First-principles data

Q: What does GGA-PBEsol give for Cd2 S1 Se1 (11-20) [No. 156] (8.4 Å film)?
A: The ionization potential (IP) is 5.97 eV.

Q: What does SCAN give for Ge substituting for Al (site 2 of 2) in InGa4Al2Sb7 [P1] (1 in 4) (remark: doubtful: it includes the strain energy of another functional's geometry)?
A: The substitution energy E_sub is 1.09 eV.

Task: estimate the GGA-PBE result for Br3 Cd1 Cl3 Cs2 Pb1 [No. 47] (remark: doubtful: it includes the strain energy of another functional's geometry).
Answer: mixing enthalpy with respect to P4/mmm Cs2PbCdBr6 and P4/mmm Cs2PbCdCl6 -2.151 meV atom⁻¹

In experiments on NbN (phase not stated), the formation enthalpy is -59 kcal/mol (298 K).
Q: What does PBE+SOC give for WC-type NbN (remark: doubtful: it includes the strain energy of another functional's geometry)?
A: The formation enthalpy is -1.35 eV/atom.

Q: What does vdW-DF-C09 give for SrZrTe6 [Amm2]?
A: The formation enthalpy is -0.74 eV/atom.

Q: What does PET-OMAD-S (machine-learned potential) give for C2 Nb3 [No. 127]?
A: The B_0 is 265 GPa.

Task: estimate the GGA-PBEsol result for a (001) thin film of Cr1 O2 (about 7 Å thick).
Answer: lattice parameter a 6.214 Å, unit cell dimension b 6.214 Å, ⟨d_NN⟩ 1.776 Å and vertical distance between the top and bottom atoms 6.234 Å

Task: estimate the PBE+D3(BJ) result for Al incorporated on the Ge sublattice (Al_Ge) in Ge1 S2 Se2 Sn1 [No. 6] (1 in 4).
Answer: lattice parameter a 5.961 Å, unit cell dimension b 3.584 Å, c 6.281 Å, average nearest-neighbor distance at the 6-coordinate dopant site 2.520 Å and ΔV/V (per-atom volumes) -0.305 %

Experimentally, bulk Nb1 P1 (I41md) has a band gap of 0 eV (a metal, no gap).
Task: estimate the HSEsol result for Nb1 P1 (110) [No. 109] (3.5 Å film).
Answer: calculated band gap E_g 0.00 eV

Task: estimate the PET-OMat-S (machine-learned potential) result for C3 Ge1 Si3 Sn1 (11-20) [No. 156] (6.7 Å film).
Answer: surface formation energy 1.03 J/m²

Q: What does r2SCAN meta-GGA give for a neutral Mg vacancy (V_Mg) in cubic Mg2Ge (24-atom cell, Ge-rich) (remark: doubtful)?
A: The energy of formation is 1.40 eV.

Task: estimate the r2SCAN meta-GGA result for Ta incorporated on the W sublattice (Ta_W) in a sheet of Cl2 Cu2 P2 W1 (1 in 4).
Answer: lattice parameter a 7.526 Å, unit cell dimension b 8.030 Å, vertical distance between the top and bottom atoms 2.958 Å, average nearest-neighbor distance at the 4-coordinate dopant site 2.328 Å and change in the in-plane area per atom 0.721 %

Q: What does DFT-LDA give for a neutral P vacancy (V_P) (site 2 of 5) in Al4 Ga1 P5 [No. 8] (30-atom cell)?
A: The calculated widest gap in the density of states around E_F is 0.843 eV and the calculated HOMO-LUMO gap is 0.000 eV.

Task: estimate the PBE+D3(BJ) result for a two-dimensional (2D) nanosheet of rhombohedral InSe (2 layers).
Answer: ⟨d_NN⟩ 2.660 Å, vertical distance between the top and bottom atoms 13.70 Å and average interlayer spacing 8.319 Å

Q: What does GGA-PBEsol give for a sheet of Sn3S2O4?
A: The ionization potential (IP) is 7.50 eV.

Q: What does PBE+D3 give for a neutral O vacancy (site 2 of 4) in Ga2SiO5 [Pnma] (32-atom cell, from the pure elements) (remark: doubtful: it includes the strain energy of another functional's geometry)?
A: The energy of formation is 4.27 eV.

Task: estimate the r2SCAN meta-GGA result for Co1 Ge2 Ru1 V2 (100) [No. 31] (5.7 Å film).
Answer: work function φ 4.58 eV

Task: estimate the TPSS result for Pd incorporated on the Cu sublattice (Pd_Cu) in Al2 Cu1 [No. 164] (1 in 9) (remark: doubtful).
Answer: density of states within about 0.4 eV of the Fermi energy 0.250 states/eV per atom

Q: What does DFT-LDA give for a two-dimensional (2D) nanosheet of Ge1 Se4 Sn1 [No. 10] (1 layer)?
A: The ionization potential (IP) is 5.94 eV.

Q: What does GGA-PBEsol give for a neutral Al-on-Li antisite (Al_Li) in Al1 Li1 O2 [No. 92] (32-atom cell, from the pure elements)?
A: The energy of formation is 3.81 eV.

Q: What does DFT-LDA give for Nb1 O5 Ta1 [No. 10] (remark: doubtful: it includes the strain energy of another functional's geometry)?
A: The formation enthalpy is -3.09 eV/atom.

Q: What does GGA-PBE give for a neutral Te-on-Pt antisite in PtTe [R-3m] (28-atom cell)?
A: The avg. 1NN radial relaxation around the defect (+ outward, − inward) is 0.223 Å and the maximum host-atom displacement Δr_max is 0.384 Å.

Task: estimate the r²SCAN+rVV10 result for a neutral W vacancy (V_W) in Mo2 Si6 W1 [No. 21] (36-atom cell, from the pure elements) (remark: doubtful: it includes the strain energy of another functional's geometry).
Answer: energy of formation 2.81 eV

Q: What does GGA-PBEsol give for Pb2 Se1 Te1 [No. 12]?
A: The volume per atom is 30.7 Å^3/atom.